First-principles data

formula; symmetry; case; method; remark; V/N [Å^3/atom]; measured
C₁₇Fe₅PtO₁₆; P-1, triclinic; -; HSE06+D3; -; 14.9; -
GaNb₄C₂As; P-6m2, hexagonal; -; PET-OMAD-S (machine-learned potential); -; 14.2; -
HgCdSeTe; P3m1; +1.2% uniaxial strain along [1-100]; r2SCAN meta-GGA; -; 32.5; -
SrCa2PbTe4; P2/m; -; HSE06 hybrid DFT; -; 34.4; -
TiLa₂SrO₆; R-3, rhombohedral; -; HSE06 hybrid DFT; -; 14.7; -
GaZnNb; P6₃/mmc, hexagonal; -; PET-OMat-S (machine-learned potential); -; 16.0; -
Hg₃MgS₂TeSe; Pm, monoclinic; -; r2SCAN meta-GGA; -; 28.4; -
AuIr₅; Cmmm, orthorhombic; -; r2SCAN meta-GGA; -; 14.8; -
InAg₂Rh₃; P4/mmm, tetragonal; -; SevenNet-0 (machine-learned potential); -; 16.5; -
PbTh; I4₁/amd, tetragonal; -; r2SCAN+SOC; -; 30.7; volume 29.15 Å³/atom (diffraction)
HgV; Pm-3m, cubic; -; AM05; "not the ground state; doubtful"; 16.6; -
Sr2ZnF6; I4/mmm; -; r2SCAN meta-GGA; -; 13.7; -
PbAuLa; P6₃mc, hexagonal; -; r2SCAN meta-GGA; -; 27.4; -
In₂Co₃; P4/mmm, tetragonal; -; DFT (PBEsol); -; 13.8; -
CrNaTe₂; R-3m, rhombohedral; -; HSE06 hybrid DFT; -; 31.6; -
Sn5Se4Te; Immm; -; PET-OMat-S (machine-learned potential); -; 28.8; -
ZrW₂S₂Se₄; P3m1, trigonal; -; r2SCAN+D3(BJ); -; 21.5; -
C10H20N6NiO8S2; P-1; at 1 GPa; rVV10; -; 8.7; C10H20N6NiO8S2 (P-1) at ambient pressure: volume 9.36 Å³/atom (293 K, diffraction)
A15 Zr3Au; Pm-3n; -; vdW-DF2; -; 22.5; volume 20.64 Å³/atom (diffraction)
Cd₂Pb₄Te₅Se; C2/m, monoclinic; -; PBE0; -; 31.6; -
AlIn2GaP3Sb; Pm; +1.6% biaxial strain in the (001) plane; HSE06 hybrid DFT; -; 25.7; -
Ti6CrAl5; P2/m; -; MACE-MPA-0 (machine-learned potential); -; 15.9; -
Cd₄S₂SeTe; P3m1, trigonal; -; AM05; -; 28.2; -
Al₃In₄P₄Sb₃; R3m, rhombohedral; -; MACE-MPA-0 (machine-learned potential); -; 27.7; -